DFT-r2SCAN run on Pd₃B (space group P6₃22, No. 182) finished: volume = 13.3 Å³ per atom [experiment: Pd3B (Pnma): volume 12.49 Å³/atom (diffraction)]
HISS run on SiC (space group Ama2, No. 40) finished: volume = 10.9 Å³ per atom [experiment: SiC (51-layer polytype, R3m): volume 10.34 Å³/atom (diffraction)]
DFT-r2SCAN run on Rh2FeAl (space group P4/mmm) finished: volume = 13.3 Å³ per atom
DFT-HSE06 run on CsLaO2 (space group P63/mmc) finished: volume = 21.1 Å³ per atom
SevenNet-0 (machine-learned potential) run on In₂SrBa₂AsP₃ (space group Cm, No. 8) finished: volume = 29.0 Å³ per atom
PET-MAD-S 1.6 (machine-learned potential) run on SiGe (space group P63mc) finished: volume = 21.4 Å³ per atom
DFT-PBEsol run on AlSc₃N₄ (space group Pm3̄m, No. 221), under 10 GPa pressure finished: volume = 10.1 Å³ per atom
DFT-PBEsol run on CoYLa (space group Immm, No. 71), uniaxially strained by +1.6% along [100] finished: volume = 24.8 Å³ per atom
SevenNet-l3i5 (machine-learned potential) run on SnLi₂F₆ (space group P3̄1m, No. 162) finished: volume = 11.4 Å³ per atom
DFT-r2SCAN run on Sn₃GaAu₄Mg₄ (space group P4̄3m, No. 215) finished: volume = 21.6 Å³ per atom
HISS+SOC run on PtLi₅ (space group P6̄2m, No. 189) finished: volume = 15.4 Å³ per atom
rev-vdW-DF2 run on LiGaS2 (space group I-42d) finished: volume = 20.2 Å³ per atom [experiment: LiGaS2 (Pna21): volume 20.01 Å³/atom (diffraction)]
DFT-PBEsol run on Sn₄PtPd₃ (space group Pm, No. 6) finished: volume = 19.0 Å³ per atom
rVV10 run on SnGe2SeTe2 (space group P3m1) finished: volume = 29.4 Å³ per atom
PET-OMat-S+D3(BJ) (machine-learned potential) run on AlScIn2N4 (space group C2/m) finished: volume = 11.2 Å³ per atom
PET-OMAD-S (machine-learned potential) run on Pb5Se3Te2 (space group C2/m) finished: volume = 30.4 Å³ per atom
PET-MAD-S 1.6 (machine-learned potential) run on Au₂Nb₅Ta₃ (space group Amm2, No. 38), under 8 GPa pressure finished: volume = 17.0 Å³ per atom
r2SCAN+D3(BJ)-ATM run on ZrGeO₄ (space group Cmmm, No. 65) finished: volume = 11.1 Å³ per atom [experiment: ZrGeO4 (I41/a): volume 10.41 Å³/atom (diffraction)]
DFT-r2SCAN run on B20 AlPd, (001) biaxial strain, ε = +1% finished: volume = 14.6 Å³ per atom
HISS run on Ge₃TaC (space group Pm3̄m, No. 221) finished: volume = 14.8 Å³ per atom
DFT-HSE06 run on RhZrTa₄ (space group P4/mmm, No. 123) finished: volume = 18.0 Å³ per atom
r2SCAN+D3(BJ) run on TiP₂O₆F₂ (space group P3̄m1, No. 164) finished: volume = 12.6 Å³ per atom
PET-MAD-S 1.6+D3(BJ) (machine-learned potential) run on WSc₂N₄ (space group Fddd, No. 70) finished: volume = 12.9 Å³ per atom
DFT-r2SCAN run on La2Ag3AuSi4 (space group C222) finished: volume = 19.7 Å³ per atom
DFT-HSE06 run on CoMo₂Ta₃ (space group P4/mmm, No. 123) finished: volume = 15.8 Å³ per atom
OFR2 run on YAlC (space group Cmcm) finished: volume = 16.1 Å³ per atom
r2SCAN0 run on CdZn4O5 (space group I-4m2) finished: volume = 12.4 Å³ per atom
DFT (LDA) run on Be₂F₃I (space group Cm, No. 8) finished: volume = 17.4 Å³ per atom
DFT-PBEsol run on NbTaMg₄N₆ (space group C2, No. 5) finished: volume = 10.3 Å³ per atom
SevenNet-0 (machine-learned potential) run on AuLiP₂ (space group C2/m, No. 12) finished: volume = 20.6 Å³ per atom
DFT-PBEsol run on CoAl2 (space group P4/mmm) finished: volume = 14.6 Å³ per atom
DFT-PBEsol run on ZnGePAs (space group I2₁2₁2₁, No. 24) finished: volume = 21.0 Å³ per atom